First-principles data

Q: What does r²SCAN+rVV10 give for Pt2Sn2MoWS12 [C2]?
A: The average nearest-neighbor distance around Mo (CN = 6) is 2.418 Å and the average nearest-neighbor distance around W (CN = 6) is 2.405 Å.

Q: What does PBEsol+DMFT give for a (100) film of SmCoGe (about 11 Å thick, with Si for the outermost Ge) (remark: 4f levels left out)?
A: The theoretical energy gap is 0.00 eV.

Task: estimate the SCAN+rVV10 result for the TiWO3 (100) surface [C2/m] (15.6 Å film).
Answer: E_vac − EF 4.18 eV

Task: estimate the GAM result for the TaRuGe (11-20) surface [P-6m2] (10.6 Å film).
Answer: DOS within ~0.2 eV of EF 0.893 states/eV per atom

Q: What does rVV10 give for Ni substituting for Au in AuSb2S2 [P-1] (1 in 6)?
A: The a is 3.928 Å, the b is 7.410 Å, the length of lattice vector c is 9.042 Å, the doped-site bond distance d_avg, averaged over the 6 nearest neighbours is 2.609 Å and the relative change in mean atomic volume is -1.431 %.

Task: estimate the DFT (PBEsol) result for a neutral calcium vacancy defect (7-fold site) in Ca3RhZn3 [P-1] (28-atom cell).
Answer: average outward breathing displacement of the defect's nearest neighbours -0.300 Å and largest displacement magnitude among host-lattice atoms 2.256 Å

Q: What does DFT-LDA give for V2MoFe [Fm-3m]?
A: The DOS within ~0.2 eV of EF is 0.642 states/eV per atom.

Q: What does vdW-DF3-opt1 give for the LaY2Sc2 (101) surface [P4/mbm] (11.5 Å film) (remark: doubtful: it includes the strain energy of another functional's geometry)?
A: The γ_surf is 1.14 J m-2.

Task: estimate the r²SCAN+rVV10 result for Re substituting for Si (site 2 of 2) in SiSe2 [P21/c] (1 in 8).
Answer: net magnetic moment of the simulation cell (spin only) 1 μ_B and maximum local spin moment 0.709 μ_B

Q: What does DFT (PBEsol) give for the MnAl5 (10-10) surface [P6322] (4.1 Å film)?
A: The average distance from each atom to its closest neighbor is 2.540 Å, the geometric slab thickness excluding atomic radii is 3.240 Å and the shortest interatomic contact is 2.517 Å.

Q: What does HSE06@PBE give for the cubic Mg2Si (111) surface (3.7 Å film)?
A: The theoretical energy gap is 1.31 eV.
In the lab, bulk Mg2Si (Fm-3m) shows a band gap of 0.77 eV (extrapolated to 0 K).

Task: estimate the PET-MAD-S 1.6 (machine-learned potential) result for a neutral Sb vacancy in Zr5RuSb3 [P63/mcm] (36-atom cell, from the pure elements).
Answer: E_form 3.14 eV